Simulation summary

PBE gives Pt2Ru [P-3m1] an atomic volume of 15 Å^3/atom.

PBE predicts that fluorite-type CoSi2 [Fm-3m] has an atomic volume of 13 Å^3/atom. Experiment gives it a volume of 12.87 Å³/atom (diffraction).